Computed values

At the the study of a defect in HSE06 (with r2SCAN+rVV10's lattice and size correction) level, a S vacancy defect (Vac_S) in 2H-MoS2 shows a defect's acceptor level by HSE06, above the valence-band top of 0.86 eV and a distance of the anion vacancy's deepest level from a band edge, by HSE06 of 0.60 eV.
At the r2SCAN meta-GGA level, a (100)-oriented surface of half-Heusler YPdBi (F-43m, no. 216) (remark: on (100), S next to Pd and Y, H to Pd, at a higher saddle than the lowest, with the bond at 1.79 Å) shows a transition-state energy for splitting H2S in r2SCAN of -0.559 eV.
At the r2SCAN meta-GGA level, orthorhombic Sc2WO6 (Pbcn, no. 60) shows a shear modulus of 77 GPa and a Young's modulus of 203 GPa.
At the r2SCANh level, rhombohedral AgAsSe2 (R-3m, no. 166) shows a theoretical band gap of 0.46 eV. Measurements on AgAsSe2 (rocksalt (B1), Fm-3m) find a band gap of 0.9 eV.
According to RPBE, the (110) surface of Ni2Ir (Immm) (slab: large) has an adsorption energy of H by RPBE of -0.43 eV, an adsorption energy of S by RPBE of -1.67 eV and an adsorption energy of H less that of S by RPBE of 1.24 eV.
At the r2SCAN meta-GGA level, tetragonal MgPd (P4/mmm, no. 123) shows a volume of 15.7 Å³ per atom. Experimentally, MgPd (Pm-3m) has a volume of 15.78 Å³/atom (diffraction).
According to r2SCAN meta-GGA, cubic Ti6Ga2O (Fm-3m, no. 225) has a net moment of 0.00 μB per atom.
At the r2SCAN, against HSE06's band edges level, Al on Se's site in YNbO2(SeO3)2 (Cmce) shows a defect's acceptor level, above the valence-band top of 0.83 eV, a defect's deepest level, from the nearer band edge of 0.83 eV, a peak of the defect's emission of 1.73 eV and a defect's classical barrier to capture of 0.58 eV.